Calculated properties

(01$\bar{1}$3) Al$_{4}$Au$_{3}$Pt$_{3}$Zn$_{2}$ surface in P$\bar{3}$m1; r2SCAN; E$_{surf}$: 1.00 J/m²
CdPd$_{2}$Te$_{6}$ in C2/m; r2SCAN+rVV10; ΔH$_{f}$: -0.29 eV/atom
BTa in Pnma; r2SCAN; density: 14.16 g/cc; formation energy ΔE$_{cp}$ relative to the most competing phases: -65 meV per atom; atomisation energy per atom: 7.95 eV/atom; Fermi-level density of states: 0.18 per eV per atom [observed: BTa (orthorhombic, Cmcm): density 14.2 g/cm³ (298 K)]
Mg3Sb2 in P-3m1; r2SCAN; atomic volume: 26.2 Å³ per atom [observed: volume 26.18 Å³/atom (diffraction)]
AgAl3AsPS2 in Pmc21; a search for surface states (r2SCAN); calculated portion of the bandgap spanned by surface states: 0.00 eV; calculated extension of filled surface states into the gap from the valence band edge: 0.00 eV
Ra5PS3 in Cm; r2SCAN+rVV10; ΔH$_{f}$: -1.78 eV/atom
FeSi-type GeRu; r2SCAN; ΔH$_{f}$: -0.27 eV/atom
KY2Zr3N6 in P-3m1; r2SCAN+rVV10; ⟨γ⟩_Wulff: 1.18 J/m²; Wulff area fraction of the main facet family: 63 %; flatness of the equilibrium crystal shape: 1.91; degree of elongation of the equilibrium particle shape: 1; equilibrium crystal shape (ECS) sphericity Ψ: 0.79; energy of formation of a 5 nm nanocrystal: -1.677 eV/atom
CuGa2AsSe2 in I-4m2; r2SCAN; compression modulus: 70 GPa
MnO$_{4}$V in I4$_{1}$md; r2SCAN+U; ferromagnetic stabilization energy relative to the lowest competing magnetic order: 21 meV per magnetic atom
fergusonite-type NdO$_{4}$Ta; r2SCAN; atomic volume: 13.3 Å³ per atom [observed: volume 13.06 Å³/atom (diffraction)]
B$_{30}$Cd$_{3}$CsMg$_{6}$Ti$_{11}$Zn in Cm; r2SCAN; atomic volume: 12.1 Å³ per atom
Cu$_{2}$Si$_{2}$Sm in I4/mmm; r2SCAN; ΔH$_{f}$: -0.65 eV/atom
CsS$_{14}$TaW$_{6}$ in P$\bar{6}$; HSE06; calculated bandgap energy: 2.26 eV
Al$_{2}$GeNiO$_{6}$ in R3; r2SCAN+U; ΔH$_{f}$: -2.51 eV/atom
(11$\bar{2}$2) AsLuPt surface in P$\bar{6}$m2; r2SCAN; work function φ: 4.19 eV